Computed values

With r2SCAN, we obtain for Hf1 Pt1 Si2 in Pmma a density ρ of 11.01 g/cc, a mean NN distance of 2.545 angstrom, a unit-cell parameter a of 7.311 angstrom, a unit cell dimension b of 3.624 angstrom, a c of 4.891 angstrom and a mean distance between the hafnium site and the 10 closest atoms of 2.855 angstrom.
Calculations on a 2D form of ordered Sn0.5Ge0.5S0.25Se0.75 (-0.5% biaxial strain in its plane) with HSEsol yield a computed E_g^dir of 1.545 eV.
With PBE+U, we obtain for Ca1 Co3 Ir4 O12 in Im-3 a magnetization M of 0.25 μB per atom.
Calculations on B2 nickel monoaluminide (+1.6% biaxial strain in the (111) plane) with PET-OMat-S (machine-learned potential) yield a volume per atom of 12.3 Å³/atom. Experimentally, unstrained NiAl (Pm-3m) has a volume of 11.96 Å³/atom (diffraction).
With PBE, we obtain for SiSn in C2/c (-1% biaxial strain in the (001) plane) a lowest ω_opt(Γ) (< 0 if imaginary) of 56.03 cm⁻¹.
Calculations on InGa2AlS6 in Cm with PBE yield a volume per atom of 22.2 Å³/atom.
Calculations on Nb1 O6 Sc1 Sr2 in I4/m (+3% uniaxial strain along [100]) with rVV10 (remark: doubtful: the result may have an error that comes from the set-up or the analysis) yield an electron effective mass of 0.77 m_0.
With PBEsol, we obtain for Co1 Ir1 Ru1 in P3m1 (-2.25% biaxial strain in the (0001) plane, other dimensions held) a mean density of states in a window of roughly ±0.4 eV centred on E_F of 1.152 states/eV per atom, a largest single-site spin moment (m_max) of 1.153 μ_B, an E_strain of 36.07 meV per atom and an average in-plane stress (tensile positive) of -21.25 GPa.